Calculated properties

HSEsol+SOC predicts that Zn2InP2 in I4/mmm has an atomic volume of 19 Å3/atom.

GGA-PBEsol gives CsNa2As in Pmmn an atomic volume of 33 Å3/atom.

GGA-PBEsol gives MgPb2Hg2Te5 in Imm2 an atomic volume of 39 Å3/atom.

PET-OMAD-S (machine-learned potential) predicts that Sc2RuCu in Fm-3m has an atomic volume of 16 Å3/atom.

LDA gives Nb2Co2Al in Immm an atomic volume of 14 Å3/atom.

PET-OMat-S (machine-learned potential) gives IrNi5 in Cmmm an atomic volume of 11 Å3/atom.

GFN1-xTB (tight binding) gives GaAl2As3 in P3m1 an atomic volume of 22 Å3/atom.

PET-OMat-S (machine-learned potential) predicts that Ni4PdAl3 in P4/mmm has an atomic volume of 12 Å3/atom.

GGA-PBEsol gives YSc2Si4 in Immm an atomic volume of 18 Å3/atom.

AM05+U predicts that CuFeO2 in P6_3/mmc (parallel spin alignment) (remark: doubtful: it relaxed to a cell whose proportions differ from the given one's by over 8%) has an atomic volume of 11 Å3/atom. Measurements on CuFeO2 (R-3m) find a volume of 11.41 Å³/atom (diffraction).

GGA-PBEsol gives Mg2Ni2Si3 in C2/m (pressurized to 8 GPa) an atomic volume of 13 Å3/atom.

HSE gives Al2Ga3N3As2 in C2 an atomic volume of 15 Å3/atom.

r²SCAN gives rutile SnO2 in P42/mnm (-1.5% biaxial strain in the (100) plane) an atomic volume of 12 Å3/atom. In experiments on unstrained SnO2 (P42/mnm), the volume is 11.91 Å³/atom (diffraction).

HSE gives CsCl-type SrTe an atomic volume of 34 Å3/atom.

PET-OMAD-S (machine-learned potential) gives Zr3Pb3C4Ge2 in Pmm2 an atomic volume of 20 Å3/atom.

r²SCAN+D3(BJ) predicts that C4HN5 in P2_1/c (pressurized to 2 GPa) has an atomic volume of 11 Å3/atom. When C4HN5 (P21/c) at ambient pressure is measured, the volume is 12.52 Å³/atom (110 K, diffraction).

MACE-MPA-0 (machine-learned potential) gives NbFePd4 in Cmmm an atomic volume of 15 Å3/atom.

r²SCAN predicts that Fe3Co3Pt2 in Fmmm (remark: doubtful: it relaxed to a cell whose proportions differ from the given one's by over 8%) has an atomic volume of 13 Å3/atom.

r²SCAN gives La9Co2NiBi3 in P-3m1 (-1.2% uniaxial strain along [1-100]) an atomic volume of 31 Å3/atom.

r²SCAN gives Mg4Au3In in P4/mmm an atomic volume of 18 Å3/atom.

r²SCAN gives Ti2WPt3 in P3m1 (pressurized to 12 GPa) (remark: doubtful) an atomic volume of 15 Å3/atom.

EAM (force field) gives Ti2TaCu6 in P6/mmm (at 4.5 GPa) an atomic volume of 13 Å3/atom.

HSE predicts that Ag2GeTe3 in Cmc2_1 ((100) biaxial strain, ε = -4.5%) has an atomic volume of 30 Å3/atom.

HISS predicts that MnFe2Al in P4/mmm (remark: doubtful) has an atomic volume of 14 Å3/atom.